r²SCAN predicts that Ta2Au3 in I4/mmm (uniaxially strained by +2% along [100]) has a lattice constant c of 20.36 Å, a density of 18.04 g/cm³, a mean distance to the nearest neighbour of 2.870 Å, a shortest distance from Au to its first shell of neighbours of 2.863 Å, a longest distance from Au to its first shell of neighbours of 2.997 Å and a mean transverse strain of -0.618 %. r²SCAN gives CaSb in P63/mmc (+4.5% isotropic strain within the (0001) plane) (remark: doubtful: the k-mesh, or the interpolation on it, may be too coarse) a lattice constant c of 6.368 Å, a density of 3.888 g/cm³, a mean distance to the nearest neighbour of 3.242 Å, a shortest distance from Ca to its first shell of neighbours of 3.300 Å, a longest distance from Ca to its first shell of neighbours of 3.300 Å and a strain normal to the (0001) plane of -2.992 %. r²SCAN gives ordered Mg0.2Zn0.8S0.2Se0.8 in R3m (-0.75% isotropic strain within the (10-10) plane) a lattice constant c of 48.83 Å, a density of 4.674 g/cm³, a mean distance to the nearest neighbour of 2.419 Å, a shortest distance from Se to its first shell of neighbours of 2.437 Å, a longest distance from Se to its first shell of neighbours of 2.560 Å and a strain normal to the (10-10) plane of 0.615 %. PBEsol gives CrPd6In in P4/mmm (uniaxially strained by +1% along [100]) a lattice constant c of 7.803 Å, a density of 11.21 g/cm³, a mean distance to the nearest neighbour of 2.708 Å, a shortest distance from Cr to its first shell of neighbours of 2.687 Å, a longest distance from Cr to its first shell of neighbours of 2.765 Å and a mean transverse strain of -0.408 %. r²SCAN gives Sr2NiPd in P63/mmc (remark: doubtful: two programs disagree under PBEsol) a lattice constant c of 15.90 Å. HSE06 predicts that Li2Ti7Nb6O30 in P3 (uniaxially strained by -3% along [1-100]) has a lattice constant c of 23.41 Å, a density of 4.410 g/cm³, a mean distance to the nearest neighbour of 1.851 Å, a shortest distance from Li to its first shell of neighbours of 1.883 Å, a longest distance from Li to its first shell of neighbours of 2.030 Å and a mean transverse strain of 0.843 %. HSE06 predicts that Rb2LiAuH6 in I4/mmm (uniaxially strained by -0.5% along [100]) has a lattice constant c of 10.04 Å, a density of 3.844 g/cm³, a mean distance to the nearest neighbour of 1.939 Å, a shortest distance from H to its first shell of neighbours of 1.633 Å and a longest distance from H to its first shell of neighbours of 1.776 Å. r²SCAN gives Nb2Co3Si in P63/mmc (remark: doubtful: two programs disagree under PBEsol) a lattice constant c of 7.498 Å. r²SCAN predicts that Zr2Ir2GaAl in P-6m2 (remark: doubtful) has a lattice constant c of 6.158 Å. HSE06 gives In3Ga4P4As3 in R3m (-1.5% isotropic strain within the (0001) plane) (remark: doubtful: the cell may not be fully relaxed) a lattice constant c of 70.20 Å, a shortest distance from Ga to its first shell of neighbours of 2.360 Å, a longest distance from Ga to its first shell of neighbours of 2.457 Å and a strain normal to the (0001) plane of 0.466 %. r²SCAN gives MgY2 in I4/mmm (+1.5% biaxial strain in the (100) plane) a lattice constant c of 12.80 Å, a density of 3.705 g/cm³, a mean distance to the nearest neighbour of 3.300 Å, a shortest distance from Y to its first shell of neighbours of 3.300 Å, a longest distance from Y to its first shell of neighbours of 3.905 Å and a strain normal to the (100) plane of -1.319 %. PBEsol gives HgInSbSe in R3m (remark: doubtful) a lattice constant c of 21.75 Å. r²SCAN predicts that PbBi2HfO6 in R3 (remark: doubtful: two programs disagree under PBEsol) has a lattice constant c of 14.92 Å. r²SCAN predicts that LuGa2Al2 in I4/mmm (-1% isotropic strain within the (001) plane) (remark: doubtful) has a lattice constant c of 11.22 Å. HSE06 predicts that Li4Sr4Bi3Sb in I4mm (uniaxially strained by +0.75% along [100]) has a lattice constant c of 14.95 Å, a density of 5.383 g/cm³, a mean distance to the nearest neighbour of 3.069 Å, a shortest distance from Sb to its first shell of neighbours of 2.894 Å, a longest distance from Sb to its first shell of neighbours of 2.894 Å and a mean transverse strain of -0.192 %. HSE06+D3 predicts that beta-gallium monosulfide in P63/mmc (uniaxially strained by -0.75% along [11-20]) has a lattice constant c of 15.86 Å, a density of 3.853 g/cm³, a mean distance to the nearest neighbour of 2.323 Å, a shortest distance from S to its first shell of neighbours of 2.323 Å, a longest distance from S to its first shell of neighbours of 2.328 Å and a mean transverse strain of 0.291 %. In the lab, unstrained GaS (2H hexagonal (beta), P63/mmc) shows a = 3.587, c = 15.504 Å (X-ray diffraction). In the lab, unstrained GaS (P63/mmc) shows a density of 3910 kg/m³. r²SCAN gives Mg2In3 in R-3m (-3% isotropic strain within the (11-20) plane) a lattice constant c of 34.60 Å, a density of 5.592 g/cm³, a mean distance to the nearest neighbour of 2.984 Å, a shortest distance from In to its first shell of neighbours of 2.980 Å, a longest distance from In to its first shell of neighbours of 3.547 Å and a strain normal to the (11-20) plane of 4.421 %. r²SCAN gives SrNiSe3 in P63mc (remark: doubtful) a lattice constant c of 6.217 Å. r²SCAN predicts that Ru2Al3 in I4/mmm (-1.5% uniaxial strain along [100]) has a lattice constant c of 14.32 Å, a density of 7.007 g/cm³, a mean distance to the nearest neighbour of 2.532 Å, a shortest distance from Ru to its first shell of neighbours of 2.505 Å, a longest distance from Ru to its first shell of neighbours of 3.089 Å and a mean transverse strain of 0.407 %. r²SCAN predicts that InTe2 in P-3m1 (-0.5% isotropic strain within the (10-10) plane) has a lattice constant c of 5.595 Å, a density of 6.717 g/cm³, a mean distance to the nearest neighbour of 2.993 Å, a shortest distance from Te to its first shell of neighbours of 2.993 Å, a longest distance from Te to its first shell of neighbours of 3.425 Å and a strain normal to the (10-10) plane of 0.459 %. PBEsol predicts that barium nickel trioxide (BaNiO3) in P63mc (-1% isotropic strain within the (10-10) plane) has a lattice constant c of 4.743 Å, a density of 6.354 g/cm³, a mean distance to the nearest neighbour of 2.048 Å, a shortest distance from Ba to its first shell of neighbours of 2.770 Å, a longest distance from Ba to its first shell of neighbours of 3.453 Å and a strain normal to the (10-10) plane of 0.553 %. When unstrained BaNiO3 (P63mc) is measured, c = 4.832 Å (powder, hexagonal). r²SCAN predicts that HfTiZr2Ta4Ge4 in P4mm (-2% uniaxial strain along [100]) has a lattice constant c of 14.70 Å, a density of 10.87 g/cm³, a mean distance to the nearest neighbour of 2.739 Å, a shortest distance from Hf to its first shell of neighbours of 2.787 Å, a longest distance from Hf to its first shell of neighbours of 2.799 Å and a mean transverse strain of 0.860 %. r²SCAN gives Sr8SnPbO12 in R-3 (uniaxially strained by -1% along [11-20]) a lattice constant c of 12.14 Å, a density of 5.832 g/cm³, a mean distance to the nearest neighbour of 2.289 Å, a shortest distance from Sr to its first shell of neighbours of 2.480 Å, a longest distance from Sr to its first shell of neighbours of 2.951 Å and a mean transverse strain of 0.282 %. PBEsol predicts that Sn4Pb in P-3m1 (remark: doubtful) has a lattice constant c of 13.54 Å.